Calculated properties

When ScIrRhSi2 [I-4m2, no. 119] is calculated with rSCAN, the computed bandgap energy is 0.00 eV.
When Al5NP4 [Imm2, no. 44] is calculated with PBEsol, the incompressibility is 97 GPa.
We ran HISS on BaInGeH [P3m1, no. 156] (on the lattice of SrInGeH) (remark: without LO-TO splitting) and found that its highest optical phonon frequency at Γ is 1112 cm-1.
When Mo4Pt3Rh [Cmm2] is calculated with HSE06 (remark: doubtful: it includes the strain energy of another functional's geometry), the ΔH_f is -0.35 eV atom⁻¹.
When Hg2MgZn3S6 [Cm, no. 8] (+2.25% shear strain between [001] and [010]) is calculated with HSE06, the lowest Γ-point phonon frequency excluding acoustic modes (imaginary reported as negative) is 26.17 cm-1.
When CdSnS2 [C2/m] (+1.2% biaxial strain in the (001) plane) is calculated with CHGNet 0.3.0 (machine-learned potential) (remark: without LO-TO splitting), the highest optical phonon frequency at Γ is 191 cm-1.
Measurements on SiO2 (P42/mnm) at ambient pressure find an optical gap of 8.75 eV (single crystal, 290 K, optical absorption threshold). When alpha-quartz SiO2 [P3221] (at 4 GPa) is calculated with DD-RSH-CAM, the computed direct band gap is 11.33 eV.
We ran r2SCAN on CdHg4SeTe4 [R3m] (+1.5% biaxial strain in the (11-20) plane) and found that its total energy per atom referenced to zero strain is 3.016 meV/atom and its average of the two in-plane principal stresses (tension taken as positive) is 0.964 GPa.
We ran r2SCAN+SOC on 2H-gold and found that its electronic density of states near the Fermi level (within about 0.2 eV) is 0.296 states/eV per atom and its average electron speed at the Fermi level is 13.11 10⁵ m/s.
When lithium hexafluoroarsenate(V) (LiAsF6) [R-3, no. 148] is calculated with HSE06@PBE, the computed direct band gap is 7.541 eV.
When monoclinic copper germanium sulphide [Cc, no. 9] (+1.5% biaxial strain in the (010) plane) is calculated with r2SCAN, the total energy per atom referenced to zero strain is 3.861 meV/atom and the average of the two in-plane principal stresses (tension taken as positive) is 2.220 GPa.
When zinc-blende cadmium(II) selenide [F-43m, no. 216] (-1% biaxial strain in the (110) plane) is calculated with bond-order (force field), the total energy per atom referenced to zero strain is 1.501 meV/atom and the average of the two in-plane principal stresses (tension taken as positive) is -0.915 GPa.
We ran HSE06 on NaGeO6I [P312, no. 149] (-2% biaxial strain in the (0001) plane) and found that its computed bandgap energy is 5.10 eV.
Measurements on unstrained AlN (P63mc) find a refractive index of 2.15 (at 413.3 nm). We ran HSE06+BSE on zinc-blende aluminium nitride (-0.5% uniaxial strain along [111]) and found that its RI at 589 nm (incl. excitons) is 2.261.
When Au3AgZn4 [R-3m, no. 166] (at 5 GPa) is calculated with LDA, the electronic density of states near the Fermi level (within about 0.2 eV) is 0.236 states/eV per atom.
When Rb2SrCdCl6 [Fm-3m, no. 225] is calculated with HSE06, the computed direct band gap is 5.618 eV.